DFT results

rhombohedral VFeO₃ (No. 148) by r2SCAN+U+rVV10 -> formation energy -2.13 eV per atom
rhombohedral Ca₂NaP (No. 166) by HSE06 -> volume 36.4 Å³ per atom
triclinic GaGe₂Br₇ (No. 2), gap: HSE06, wavelength: 589, thickness: 500 by r2SCAN+D4 with independent particles and HSE06's gap, at 589 nm -> refractive index at 589 nm, if that lies below the direct gap 2.17, birefringence at 589 nm, if that lies below the direct gap 0.076
LuOs2Ge (Fm-3m) by r2SCAN -> formation energy 0.05 eV per atom
orthorhombic CuSiO₃ (copper(II) metasilicate) (No. 51) by PBE -> magnetic moment 0.00 μB per atom
rhombohedral AlAsO₃ (aluminium arsenite) (No. 148) by HSE06 -> computed band gap 5.13 eV
tetragonal Ir₅TaBaB₂ (No. 123) by PBE -> formation energy -0.55 eV per atom
orthorhombic Pt₄RhLa₂Si₃ (No. 72) by r2SCAN -> volume 18.4 Å³ per atom
orthorhombic V₂AuS₄ (No. 44) by r2SCAN -> density 5.23 g/cm³, energy above competing phases 27 meV/atom, cohesive energy 4.41 eV/atom
monoclinic Sb₂O₃ (antimony sesquioxide) (No. 12) by r2SCAN -> density 5.24 g/cm³, energy above competing phases 29 meV/atom, cohesive energy 4.10 eV/atom; vs measured: Sb2O3 (phase not stated): cohesive energy = 4.14 eV per atom (heats of formation); Sb2O3 (valentinite, Pccn): density = 5.7 g/cm³
paramelaconite (Cu₄O₃) by a test of r2SCAN's magnetic order (no splitting calculated) -> mean altermagnetic splitting in HSE06 0.000 eV
rhombohedral CaMnO₃ (calcium manganese oxide) (No. 167) by r2SCAN -> volume 10.2 Å³ per atom
orthorhombic Pt₅Sc₂NpLu₂ (No. 63) by PBEsol -> density 14.03 g/cm³, states at Fermi level 1.28 per eV per atom
NbPS (Immm) by r2SCAN -> density 5.28 g/cm³, energy above competing phases 42 meV/atom, cohesive energy 5.22 eV/atom, states at Fermi level 0.46 per eV per atom; vs measured: density = 5.29 g/cm³ (powder)
Au2BrCl (I41md) by r2SCAN+rVV10 -> volume 25.8 Å³ per atom
rhombohedral RhKO₂ (No. 166) by HSE06 -> computed band gap 3.27 eV
NaMnSbO3 (P-1) by r2SCAN+U -> largest atomic moment 4.03 μB, lead of parallel spins over the best other order -4 meV per magnetic atom
HgCdO2 (R-3m) by r2SCANh -> formation energy -0.83 eV per atom
hexagonal Hf₂BaRaO₆ (No. 194) by r2SCAN -> electronic permittivity by r2SCAN 4.05
tetragonal Nb₄TaSi₃ (No. 140) by PBE -> density 8.16 g/cm³, energy above competing phases -9 meV/atom, cohesive energy 6.90 eV/atom, states at Fermi level 0.40 per eV per atom
orthorhombic AlKICl₃ (No. 19) by r2SCAN -> magnetic moment 0.00 μB per atom
hexagonal Ta₂BaSe₄ (No. 187) by r2SCAN+rVV10 -> shear modulus 36.2 GPa, Young's modulus 93 GPa
tetragonal Ga₂PbTe₄ (No. 97) by r2SCAN -> formation energy -0.40 eV per atom
orthorhombic FePb₂F₆ (No. 64) by r2SCAN+U -> magnetic moment 0.00 μB per atom
orthorhombic Ti₂YO₄ (No. 63) by r2SCAN -> formation energy -3.22 eV per atom
triclinic S₂O₃F₂ (No. 1) by r2SCAN+D4 -> formation energy -1.37 eV per atom
monoclinic Au₂Cu₃O₆ (No. 5) by r2SCAN -> density 8.19 g/cm³, energy above competing phases 44 meV/atom, cohesive energy 3.69 eV/atom
wurtzite beryllium selenide by HSEsol -> computed band gap 3.93 eV; vs measured: BeSe (adamantine, F-43m): band gap = 4.3 eV (300 K)
monoclinic BiHC₂O₆ (No. 5) by HSE06 -> computed least direct gap 5.37 eV, density 4.57 g/cm³
trigonal AlCuCoHf (No. 156) by r2SCAN -> formation energy -0.45 eV per atom
orthorhombic MoBrF₂ (No. 71) by r2SCAN+rVV10 -> formation energy -1.91 eV per atom
β-cobalt(III) oxyhydroxide, no spin by r2SCAN -> volume 7.6 Å³ per atom; vs measured: CoO2H (P63/mmc): volume = 7.77 Å³/atom (diffraction)